First-principles data

Hf5Nb3N8 (P2/m) by DFT-PBE => V/N 11.4 Å³/atom
LiCu2P2 (I4/mmm) by DFT-PBEsol => density of states within about 0.2 eV of the Fermi energy 0.198 states/eV per atom
tetragonal Ti4Ir5Ni (P4/mmm) by r²SCAN+rVV10 (remark: doubtful) => density of states within about 0.2 eV of the Fermi energy 0.802 states/eV per atom, largest single-site spin moment (m_max) 0.456 μ_B
BaCu2SnSe4 (Ama2), -1.6% biaxial strain in the (100) plane by PET-OMAD-S (machine-learned potential) => strain energy per atom 2.471 meV/atom, mean biaxial stress (tension positive) -0.982 GPa
orthorhombic Cd3MgS2Se2 (Cmm2) by DFT-PBEsol => bulk modulus K 56 GPa
hexagonal Ti3Al3C5 (P6_3/mmc), on the lattice of Hf3Al3C5 by DFT-PBEsol => density of states within about 0.4 eV of the Fermi energy 0.154 states/eV per atom
Cs2CuAlCl6 (P-3m1) by DFT-PBE => theoretical E_g (direct) 2.283 eV
Bi3SbSe6, sheet, +2% uniaxial strain in its plane, at right angles to a shortest lattice vector by DFT (LDA) => ionisation energy 5.95 eV
hcp copper, +0.75% biaxial strain in the (10-10) plane by GFN1-xTB (tight binding) => V/N 14.1 Å³/atom; vs experimental value: unstrained Cu (Fm-3m): volume = 11.58 Å³/atom (diffraction)
tetragonal Cu2Cr2PAs (P4mm) by PET-OMat-S (machine-learned potential) => bulk modulus K 111 GPa
orthorhombic TaVN2 (Imm2) by BLYP (remark: doubtful) => density of states within about 0.2 eV of the Fermi energy 0.101 states/eV per atom
rhombohedral Hg3Zn2SeTe4 (R3m) by revPBE => theoretical bandgap energy 0.00 eV
orthorhombic Ti3MoN2 (Imm2) by DFT-r2SCAN => density of states within about 0.2 eV of the Fermi energy 0.665 states/eV per atom
hexagonal LuCuSn (P6_3mc), +0.8% biaxial strain in the (10-10) plane by vdW-DF-C09 => V/N 20.1 Å³/atom
tetragonal Hf2Ge (I4/mcm) by DFT-PBE => density of states within about 0.2 eV of the Fermi energy 0.380 states/eV per atom
rhombohedral Cd7S6Se (R3m), -1.5% biaxial strain in the (0001) plane by DFT-PBE => (0001) out-of-plane strain 1.259 %
Hf3SSe5, 2D sheet by DFT-HSE06 => theoretical bandgap energy 1.18 eV
rhombohedral TaV2MoSe6 (R3), +2.25% biaxial strain in the (0001) plane by revTPSS (remark: doubtful) => magnetic moment 0.30 μ_B/atom
L21 MnPd2Ge by DFT-PBE => magnetic moment 1.04 μ_B/atom; vs experimental value: saturation moment per atom = 0.8 μB (L21, spontaneous magnetisation at 4.2 or 5 K)
SnGeBi4Te8, sheet, +1% uniaxial strain in its plane, at right angles to a shortest lattice vector by optB86b-vdW (remark: doubtful: the k-points may have missed a band edge, or a crossing of bands) => ionisation energy 5.26 eV
tetragonal MgGaAlSe4 (I-4) by DFT-r2SCAN => a 5.770 Å, cell length c 10.78 Å, mass density 4.045 g/cm³, avg. NN distance r_NN 2.429 Å, distance from gallium to the closest atom in its first coordination shell 2.418 Å, maximum distance from Ga to its first-shell neighbors 2.418 Å
K2CuCl4 (P4/mmm) by r²SCAN+rVV10 (remark: not the ground state; doubtful) => effective mass of electrons 1.45 mₑ
tetragonal KMgAs (P4/nmm), +3% biaxial strain in the (100) plane by PET-OMAD-S (machine-learned potential) (remark: without LO-TO splitting) => top zone-centre optical mode 284 cm⁻¹
15R-zinc sulphide, -3% biaxial strain in the (0001) plane by DFT (LDA) => effective mass of electrons 0.16 mₑ; vs experimental value: unstrained ZnS (phase not stated): electron mass = 0.28 m_e (300 K)